DFT results

* Ca4Bi9CdSbO30 (0001) surface (space group P312, no. 149): r²SCAN+rVV10 electron affinity (semilocal DFT) 6.72 eV, semi-local DFT ionization potential (IP) 8.07 eV
* Al3PSe3 (space group Cmc21), (010) surface: DFT-r2SCAN γ_surf 0.5 J m⁻²
* Rh3Te8 (space group R-3), (11-20) surface: r²SCAN+rVV10 γ_surf 0.8 J m⁻²
* Rb9ScRh8Sn12O42 (space group P-1): DFT-r2SCAN G 30 GPa, Young's modulus (Y) 78 GPa
* Ga7RhO11F2 (space group C2/m, no. 12): DFT-HSE06 calculated band gap Eg 3.2 eV
* (N2)(N2O4) (space group P2_1/c, no. 14): r²SCAN+rVV10 E_form -0.2 eV per atom
* Ca3MnN3 (space group Cmcm, no. 63): DFT-r2SCAN density ρ 3.39 g/cm³, energy relative to competing phases -48 meV atom⁻¹, atomization energy per atom 4.45 eV per atom
* Ru14B9 (0001) surface (space group P6_3/mmc, no. 194): DFT-r2SCAN γ_surf 2.6 J m⁻²
* Na15CuSi16O16N16 (space group P1, no. 1): DFT-HSE06 calculated band gap Eg 4.4 eV
* Fe8AuAl (space group P4/mmm, no. 123): DFT-r2SCAN atomic volume 13 Å³/atom
* TlMg12Zn3Se16 (space group I-43m, no. 217): DFT-r2SCAN (remark: the magnetic order is undecided) net spin moment 0.0 μ_B/atom
* Al(NH3)PO4 (space group P3, no. 143): r²SCAN+rVV10 density ρ 2.02 g/cm³, energy relative to competing phases 34 meV atom⁻¹, atomization energy per atom 4.91 eV per atom
* RbClO4 (space group P2_1/m, no. 11): a learned potential, on a structure that the potential relaxed and DFT didn't volume after relaxation with a machine-learning interatomic potential instead of DFT 16.04 Å³/atom [lab value: RbClO4 (Pnma): volume 16.82 Å³/atom (diffraction)]
* Li2Mg30Zn8O39 (space group P-4m2, no. 115): DFT-r2SCAN G 112 GPa, Young's modulus (Y) 272 GPa
* RbTiTe2 (space group R-3m, no. 166): DFT-PBEsol G 20 GPa, Young's modulus (Y) 51 GPa
* NaSbTe2 (space group Fd-3m, no. 227): r²SCAN+rVV10 incompressibility 35 GPa
* AgZn2AlTe4 (space group I-42m): DFT-r2SCAN electronic dielectric permittivity εel (r2SCAN meta-GGA) 7.81
* Cu6SnSi2S9 (space group Cc): an optimally tuned hybrid with spin-orbit coupling calculated band gap Eg 1.6 eV
* Se2S (space group C2), (310) surface: DFT-r2SCAN γ_surf 0.1 J m⁻²
* Mg5Zn7O12 (space group Pm, no. 6): DFT-r2SCAN electronic dielectric permittivity εel (r2SCAN meta-GGA) 3.50
* Cu2HgSnTe4 (space group Pc, no. 7), without spin polarization: r²SCAN+rVV10 density ρ 6.69 g/cm³, atomization energy per atom 2.96 eV per atom, Fermi-level density of states 0.009 per eV per atom [lab value: Cu2HgSnTe4 (tetragonal, I-42m): density 6.81 g/cm³ (calculated from X-ray cell)]
* Mg3Sc2Al8Te8S10 (space group P2/m), (001) surface: r²SCAN+rVV10 electron affinity (semilocal DFT) 4.51 eV, semi-local DFT ionization potential (IP) 5.53 eV
* Nd6O7Se2 (101) surface (space group P2/m, no. 10): DFT-r2SCAN (remark: 4f levels left out) ionisation energy 4.6 eV
* CoGe (space group P-62m, no. 189): DFT-r2SCAN atomic volume 14 Å³/atom
* ThCr2Si2-type SrCo2Si2 (001) surface (space group I4/mmm, no. 139), without spin polarization: DFT-r2SCAN γ_surf 1.2 J m⁻²
* Ac2ZnO4 (space group Pnma, no. 62): DFT-HSE06 atomic volume 19 Å³/atom
* ZnTaNbO6 (space group C2/m): r²SCAN0 net spin moment 0.0 μ_B/atom
* Mg15Te4Se11 (space group P3m1): DD-r²SCANH with spin-orbit coupling calculated band gap Eg 2.6 eV
* Cu2CdSi3Se8 (space group C2, no. 5): DFT-r2SCAN density ρ 4.73 g/cm³, energy relative to competing phases 55 meV atom⁻¹, atomization energy per atom 3.52 eV per atom
* SrIr2P2 (space group P3_221, no. 154): DFT-HSE06 calculated band gap Eg 0.6 eV
* NbSe2S2 (space group C2/m, no. 12): DFT-r2SCAN atomic volume 26 Å³/atom
* Cu23ZnAs7PoS32 (space group Cm, no. 8): r²SCANh E_form -0.3 eV per atom